{"formula": "Cu2MgGeTe4", "sg": "I-42m", "case": "pressurized to 6 GPa", "xc": "DFT-r2SCAN", "remark": "without LO-TO splitting", "top zone-centre optical mode [cm^-1]": 301}
{"formula": "CsNaCdSnS4", "sg": "I-4", "xc": "MS0", "formation energy from the elements [eV atom⁻¹]": -0.91}
{"formula": "RhP", "sg": "Cmcm", "xc": "DFT-r2SCAN", "electron-phonon coupling strength λ": 0.568, "mean free path of electrons at 300 K [nm]": 5.170}
{"formula": "SnTi3", "sg": "Pm-3m", "case": "+1% uniaxial deformation along [111]", "xc": "vdW-DF3-opt1", "wavenumber of the lowest-lying optical phonon at the Brillouin zone centre (negative if imaginary) [cm^-1]": 157.4}
{"formula": "Sn3Se4Te2", "sg": "P-3m1", "case": "-0.8% uniaxial deformation along [11-20]", "xc": "r2SCAN+D3(BJ)", "remark": "without LO-TO splitting", "top zone-centre optical mode [cm^-1]": 245}
{"formula": "Ti3Sc", "sg": "Cmcm", "xc": "HSE12s", "calculated bandgap [eV]": 0.00}
{"formula": "LaPtGe3", "sg": "I4mm", "case": "+3% uniaxial strain along [001]", "xc": "DFT-HSE06", "wavenumber of the lowest-lying optical phonon at the Brillouin zone centre (negative if imaginary) [cm^-1]": 77.26}
{"formula": "TiNb2Mn3", "sg": "P4/mmm", "case": "+1% uniaxial strain along [100], other dimensions held", "xc": "SevenNet-l3i5 (machine-learned potential)", "E_strain [meV/atom]": 1.097, "uniaxial tensile stress (negative in compression) [GPa]": 2.486}
{"formula": "Ag7Si", "sg": "Fm-3m", "xc": "GFN1-xTB (tight binding)", "K_0 [GPa]": 115}
{"formula": "InNa5O4", "sg": "C2/m", "xc": "DFT-HSE06", "K_0 [GPa]": 54}
{"formula": "Lu2PbI2", "sg": "R-3m", "case": "-2.25% biaxial strain in the (0001) plane", "xc": "r2SCAN+D3(BJ)", "wavenumber of the lowest-lying optical phonon at the Brillouin zone centre (negative if imaginary) [cm^-1]": 56.53}
{"formula": "LuAcSe3", "sg": "Cmcm", "xc": "DFT-PBEsol", "remark": "doubtful", "mean electronic dielectric constant ε_∞": 8.313, "directionally averaged long-wavelength refractive index": 2.883}
{"formula": "Ti3W3Ge2Si", "sg": "P-62m", "xc": "PBEsol+DMFT", "largest local d moment surviving at long times in the paramagnet [Bohr magnetons]": 0.113, "largest instantaneous d-electron local moment [Bohr magnetons]": 1.585, "mass enhancement m*/m": 1.055}
{"formula": "GaW2C", "sg": "R3m", "case": "biaxially strained by +2.4% in the (0001) plane, cell otherwise fixed", "xc": "DFT-PBEsol", "wavenumber of the lowest-lying optical phonon at the Brillouin zone centre (negative if imaginary) [cm^-1]": 98.43}
{"formula": "NiPtLaSi", "sg": "R3m", "xc": "DFT-PBEsol", "remark": "without LO-TO splitting", "top zone-centre optical mode [cm^-1]": 348}
{"formula": "Ta2O5", "sg": "C2/m", "case": "-2% biaxial strain in the (100) plane", "experimental value": "unstrained Ta2O5 (Pmmm): volume 12.73 Å³/atom (diffraction)", "xc": "AM05", "cell volume per atom [Å^3/atom]": 17.5}
{"formula": "GaInCuLiTe4", "sg": "I-4", "xc": "DFT-PBEsol", "K_0 [GPa]": 39}
{"formula": "Al3P2As", "sg": "Imm2", "case": "(100) biaxial strain, ε = +0.5%", "xc": "DFT-r2SCAN", "E_strain [meV/atom]": 0.592, "average in-plane stress (σ_xx + σ_yy)/2 (tensile > 0) [GPa]": 0.900}
{"formula": "PdCoSi2", "sg": "Pmc2_1", "xc": "DFT-PBEsol", "cell volume per atom [Å^3/atom]": 12.9}
{"formula": "AgLaOSe", "sg": "P4/nmm", "xc": "DFT-PBEsol", "cell volume per atom [Å^3/atom]": 19.2}
{"formula": "Cu3Nb", "sg": "P6_3/mmc", "xc": "r2SCAN+SOC", "formation energy from the elements [eV atom⁻¹]": 0.16}
{"formula": "ZnAlInTiO6", "sg": "R3", "xc": "r2SCAN+D3(BJ)", "calculated bandgap [eV]": 3.35}
{"formula": "ZnAgCuSiSTe3", "sg": "P1", "case": "(001) biaxial strain, ε = +0.8%", "xc": "DFT-PBEsol", "E_strain [meV/atom]": 0.590, "average in-plane stress (σ_xx + σ_yy)/2 (tensile > 0) [GPa]": 0.469}
{"formula": "TiCa2GeO6", "sg": "Fm-3m", "xc": "DFT-PBEsol", "remark": "doubtful", "electron effective mass [m_0]": 1.33}